Calculated properties

rock-salt barium oxide by r²SCAN0 → computed band gap 4.23 eV; vs lab value: band gap = 4.2 eV (single crystal)
Bi₂Hg₃S₂Cl₈ (C2/m) by PBE0 → computed band gap 4.63 eV; vs lab value: band gap = 3.26 eV (optical measurement)
holmium nitride (Fm3̄m) by r²SCAN0 (remark: 4f levels left out) → computed band gap 1.80 eV; vs lab value: HoN (Fm-3m): smallest direct gap = 1.48 eV (film, optical spectroscopy)
pyrite-type nickel diselenide by r²SCAN → computed band gap 0.00 eV
LiBa₄Ga₅Se₁₂ (P4̄2₁c) by r²SCAN → computed band gap 2.38 eV
K₄Ge(P₂S₆)₂ (C2/c), on the r2SCAN+rVV10 structure by B3LYP (remark: it relaxed far from the starting structure) → computed band gap 3.45 eV; vs lab value: K4Ge(P2S6)2 (monoclinic): band gap = 3.0 eV (single crystal)
wolframite indium tantalate by r²SCAN+D3 → computed band gap 4.30 eV
BiCdO2Cl (P21/m), on the r2SCAN+rVV10 structure by DD-RSH-CAM with spin-orbit coupling → computed band gap 4.92 eV
danburite (CaSi₂B₂O₈) by r²SCAN0 → computed band gap 8.87 eV
calcium iodide (P3̄m1), on the r2SCAN+rVV10 structure by HISS → computed band gap 4.97 eV; vs lab value: band gap = 6.0 eV
Zn₃P₂S₈ (P4̄n2), on the r2SCAN structure by G0W0@r²SCAN, plus r²SCAN's shift by spin-orbit coupling → computed band gap 4.12 eV; vs lab value: band gap = 3.12 eV (optical)
cubic cesium hexabromostannate by MS2 → computed band gap 1.92 eV
AsSeI (P21/c), on the r2SCAN+rVV10 structure by PBE0 (remark: it relaxed far from the starting structure) → computed band gap 2.71 eV
LaRhO3 (Pnma), on the r2SCAN structure by HSE06 → computed band gap 2.13 eV; vs lab value: band gap = 1.6 eV
anosovite-type tantalum(V) nitride by r²SCANh → computed band gap 2.23 eV
SrSn₂Se₄ (Fdd2), on the r2SCAN+rVV10 structure by PBE0 (remark: it relaxed far from the starting structure) → computed band gap 2.52 eV